[GGA-PBEsol] tetragonal Cu₂GaScSe₄ (space group I-4): V/N = 22.6 Å^3/atom
[GGA-PBEsol] rock-salt NaF (space group Fm-3m): V/N = 12.4 Å^3/atom [lab value: volume = 12.49 Å³/atom (341 K, diffraction)]
[GGA-PBEsol] HfNiSi2 (space group P4/mmm): V/N = 13.9 Å^3/atom
[GGA-PBEsol] orthorhombic ordered Ga₀.₇₅Al₀.₂₅Sb₀.₅As₀.₅ (space group Pmm2), +2% biaxial strain in the (100) plane: V/N = 26.5 Å^3/atom
[GGA-PBE] CdHgSSe (space group P3m1), -1.5% uniaxial strain along [11-20]: V/N = 28.3 Å^3/atom
[r2SCAN meta-GGA] face-centered cubic cobalt metal: V/N = 10.9 Å^3/atom [lab value: volume = 11.17 Å³/atom (diffraction)]
[DFT-LDA] orthorhombic ordered In₀.₅Ga₀.₂₅Al₀.₂₅Sb (space group Pmm2), +2% uniaxial strain along [010]: V/N = 31.1 Å^3/atom
[BLYP] MgCdTe2 (space group R3m): V/N = 37.7 Å^3/atom
[GFN1-xTB (tight binding)] orthorhombic Ti₄VN₅ (space group Immm): V/N = 8.6 Å^3/atom
[SevenNet-l3i5 (machine-learned potential)] orthorhombic WMoFeB₂ (space group Cmmm): V/N = 10.5 Å^3/atom
[rigid-ion Morse (force field)] tetragonal ordered Mg₀.₅Zn₀.₅O (space group I-42d): V/N = 11.9 Å^3/atom
[PET-OMat-S (machine-learned potential)] tetragonal ordered Zn₀.₅Cd₀.₅Te (space group P-4m2): V/N = 32.8 Å^3/atom
[GGA-PBE] rhombohedral ScIn₂GaO₆ (space group R3): V/N = 12.0 Å^3/atom
[GGA-PBEsol] trigonal ordered AlAs₀.₅Sb₀.₅ (space group P3m1), +1% biaxial strain in the (0001) plane: V/N = 26.4 Å^3/atom
[SevenNet-0 (machine-learned potential)] HfTiSnSiO8 (space group I-4m2): V/N = 11.6 Å^3/atom
[r2SCAN meta-GGA] cubic PbHF (space group F-43m): V/N = 16.5 Å^3/atom
[r2SCAN+D3(BJ)-ATM] CrVO4-type PVO4 (space group Cmcm) (remark: not the ground state): V/N = 10.7 Å^3/atom [lab value: volume = 10.65 Å³/atom (diffraction)]
[GGA-PBEsol] hexagonal Ta₂NbN₃ (space group P-6m2): V/N = 10.6 Å^3/atom
[PBE+D3(BJ)] trigonal NbMoSSe₃ (space group P3m1), +2% uniaxial strain along [1-100]: V/N = 19.9 Å^3/atom
[GGA-PBEsol] hexagonal ordered W₀.₁₂₅Mo₀.₈₇₅N (space group P-6m2), -3% uniaxial strain along [1-100]: V/N = 9.7 Å^3/atom
[GGA-PBEsol] orthorhombic Si₄C₃Ge (space group Amm2), +2% uniaxial strain along [001]: V/N = 12.7 Å^3/atom
[PW91] trigonal Ni₂NBr (space group P3m1): V/N = 14.6 Å^3/atom
[GGA-PBEsol] hcp Ru (space group P63/mmc), +1% biaxial strain in the (0001) plane: V/N = 13.5 Å^3/atom [lab value: unstrained Ru (P63/mmc): volume = 13.55 Å³/atom (diffraction)]
[GGA-PBEsol] ferroelectric LiNbO3 (space group R3c), +1.6% biaxial strain in the (10-10) plane: V/N = 10.7 Å^3/atom [lab value: unstrained LiNbO3 (R3c): volume = 10.62 Å³/atom (300 K, diffraction)]